Lu2IrCo [P4/mmm]; GGA-PBEsol; energy of formation: -0.6 eV per atom
BiGa₄P₃ [I4̄2m]; GGA-PBEsol; volume: 22 Å³ per atom
α-CW₂ [P3̄m1]; r²SCAN; elastic constant C13: 260.4 GPa; elastic constant C33: 559.9 GPa; elastic constant C44: 172.9 GPa; Poisson's ratio (Hill average): 0.285; longitudinal speed of sound in a polycrystal: 5.737 km/s; transverse speed of sound in a polycrystal: 3.147 km/s [experimental value: CW2 (P-31m): Poisson's ratio = 0.286 (polycrystal)]
N₄Nb₂VZr [P2/m], spins alternating (100) planes; GGA-PBEsol; volume: 10 Å³ per atom
CaCu3SiGe3O12 [R-3]; GGA-PBEsol; largest spin moment on one atom: 0.615 μB
Ni₃Sb [P6₃/mmc]; r²SCAN; density: 9.844 g/cm³; mean distance to the nearest neighbour: 2.565 Å; lattice constant a: 5.231 Å; lattice constant c: 4.240 Å; mean distance from the Sb site to its 12 nearest neighbours: 2.621 Å
ordered Sn₀.₅Si₀.₅O₂ [P312], -3% biaxial strain in the (0001) plane; r²SCAN; volume: 19 Å³ per atom
Ag₂CrO₂ [P3̄m1], spins 120° spiral; DFT-LDA; net moment: 0.0 μB per atom
Cu₇Ir₃ [Cm]; GGA-PBEsol; volume: 12 Å³ per atom
BiCdP [C2]; PET-OMat-S (machine-learned potential) (remark: without LO-TO splitting); top optical phonon: 415 cm⁻¹
K4WO5 [I4], +1% biaxial strain in the (110) plane; PBEsol+D3(BJ)-ATM; mean electron mass: 0.77 electron masses
BiS₄Tl₂Y [P2/m]; PET-OMAD-S (machine-learned potential) (remark: without LO-TO splitting); top optical phonon: 259 cm⁻¹
Pb₇SSe₄Te₂ [R3̄m], -0.8% uniaxial strain along [11-20]; r²SCAN; calculated band gap: 0.7 eV
In3Al2BP6 [P3m1], at 6 GPa; HSE; volume: 20 Å³ per atom
B2 HfRu, -1.5% uniaxial strain along [111]; r²SCAN; calculated band gap: 0.0 eV
tetragonal STl [I4/mcm]; r²SCAN; density: 7.343 g/cm³; mean distance to the nearest neighbour: 2.778 Å; lattice constant a: 7.874 Å; lattice constant c: 6.898 Å; mean distance from the S site to its 2 nearest neighbours: 2.574 Å [experimental value: density = 7.61 g/cm³ (tetragonal), a = 7.79, c = 6.79 Å (powder X-ray diffraction at room temperature)]